Simulation summary

SnSiO$_4$ (I$\bar{4}$), under uniaxial strain of -2.4% in the [100] direction
functional: PET-OMat-S (machine-learned potential)
cell volume per atom: 18 A^3/atom

Sn$_2$SeS$_3$ (R$\bar{3}$m), -2.4% (0001) biaxial strain
functional: SCAN+rVV10
cell volume per atom: 23 A^3/atom

chalcopyrite InGaP2 (I-42d)
functional: DFT (LDA)
cell volume per atom: 22 A^3/atom

Ti2ZrNi4Sb4 (I-42m)
functional: DFT-HSE06
cell volume per atom: 19 A^3/atom

Sc$_2$HfInC (P4/mmm)
functional: DFT-PBEsol
cell volume per atom: 18 A^3/atom

HfZrSi (Ima2)
functional: BEEF-vdW
cell volume per atom: 19 A^3/atom

Se$_2$O (C2)
functional: HSE06+D3
cell volume per atom: 22 A^3/atom

GdScO$_3$ (gadolinium scandate) (Pnma), under uniaxial strain of +2% in the [100] direction
functional: DFT-PBEsol
cell volume per atom: 12 A^3/atom
observed: unstrained GdScO3 (Pnma): volume 12.47 Å³/atom (diffraction)

SrPtAs$_2$ (P2/m)
functional: HISS
cell volume per atom: 24 A^3/atom

Zr$_4$Si$_2$CN (P$\bar{3}$m1), -0.75% (0001) biaxial strain
functional: DFT-PBEsol
cell volume per atom: 15 A^3/atom

MgGa$_2$Se$_2$Te$_2$ (C2)
functional: DFT-PBEsol
cell volume per atom: 28 A^3/atom

anatase-type ZrO2 (I41/amd)
functional: DFT-r2SCAN
cell volume per atom: 14 A^3/atom
observed: ZrO2 (P21/c): volume 11.73 Å³/atom (298 K, diffraction)

Ti$_4$Zr (I4/m)
functional: BEEF-vdW
cell volume per atom: 18 A^3/atom

Cs$_2$PbF$_6$ (P$\bar{3}$m1), under an applied pressure of 6 GPa
functional: DFT (LDA)
cell volume per atom: 16 A^3/atom

Y$_4$SbP$_2$Se (P2/m)
functional: BEEF-vdW
cell volume per atom: 25 A^3/atom

CsRb$_4$I$_5$ (Immm)
functional: DFT-r2SCAN
cell volume per atom: 52 A^3/atom

Eu$_2$PdPtGe$_6$ (Amm2)
functional: DFT-PBEsol
cell volume per atom: 20 A^3/atom

Au$_2$BrI (P4$_2$cm)
functional: rVV10
cell volume per atom: 30 A^3/atom

clausthalite (lead(II) selenide), -2.4% (110) biaxial strain
functional: DFT (LDA)
cell volume per atom: 27 A^3/atom
observed: unstrained PbSe (Fm-3m): volume 28.45 Å³/atom (120 K, diffraction)

LaAgZnGa$_2$ (F222)
functional: r2SCAN+SOC
cell volume per atom: 20 A^3/atom

Rb$_2$PbCd$_2$Se$_4$ (C2/m)
functional: PET-MAD-S 1.6 (machine-learned potential)
cell volume per atom: 32 A^3/atom

ZrTaAg (P4/nmm)
functional: DFT-PBEsol
cell volume per atom: 19 A^3/atom

KLi$_2$AcAs$_2$ (C2/m)
functional: DFT-PBEsol
cell volume per atom: 25 A^3/atom

CaZnGe (P6$_3$/mmc)
functional: DFT-HSE06
cell volume per atom: 22 A^3/atom